{"compound": "ErTmAu2", "space_group": "Amm2", "method": "DFT-r2SCAN", "cell volume per atom [Å^3/atom]": 22.7}
{"compound": "Y3Ga3Ir2O12", "space_group": "Ia-3d", "method": "DFT-r2SCAN", "cell volume per atom [Å^3/atom]": 11.9}
{"compound": "HgGa2Se2S2", "space_group": "C2", "method": "DFT-r2SCAN", "cell volume per atom [Å^3/atom]": 24.5}
{"compound": "sodium bismuth disulfide (NaBiS2)", "space_group": "C2/c", "method": "DFT-r2SCAN", "cell volume per atom [Å^3/atom]": 24.3}
{"compound": "monoclinic HfO2", "space_group": "P21/c", "system": "no spin", "method": "DFT-r2SCAN", "cell volume per atom [Å^3/atom]": 11.5, "lab value": "HfO2 (P21/c): volume 11.53 Å³/atom (diffraction)"}
{"compound": "LiAu14Zn10In3", "space_group": "P63/mmc", "method": "DFT-r2SCAN", "cell volume per atom [Å^3/atom]": 17.0}
{"compound": "Zr36Ni11BiN12", "space_group": "Pmm2", "method": "DFT-r2SCAN", "cell volume per atom [Å^3/atom]": 16.4}
{"compound": "K3AgMg4(AsO4)4·4H2O", "space_group": "P1", "method": "DFT-HSE06", "cell volume per atom [Å^3/atom]": 11.9}
{"compound": "ScZr2Al", "space_group": "I4/mmm", "method": "DFT-r2SCAN", "cell volume per atom [Å^3/atom]": 21.2}
{"compound": "LaIrGa", "space_group": "Pnma", "method": "DFT-r2SCAN", "cell volume per atom [Å^3/atom]": 20.8}
{"compound": "cupric chromate (CuCrO4)", "space_group": "P-1", "method": "r²SCAN+U+rVV10", "cell volume per atom [Å^3/atom]": 11.7}
{"compound": "Ni3Si8", "space_group": "P-3m1", "method": "DFT-r2SCAN", "cell volume per atom [Å^3/atom]": 15.0}
{"compound": "YBi22MoAs8Te24", "space_group": "Cm", "method": "r²SCAN+rVV10", "cell volume per atom [Å^3/atom]": 33.2}
{"compound": "Ni2Mo3O12", "space_group": "C2/c", "method": "r²SCAN+U", "cell volume per atom [Å^3/atom]": 15.6}
{"compound": "pyrochlore cadmium pyroantimonate", "method": "DFT-r2SCAN", "cell volume per atom [Å^3/atom]": 12.4}
{"compound": "Hf2Te", "space_group": "C2/m", "method": "r²SCAN+rVV10", "cell volume per atom [Å^3/atom]": 23.1}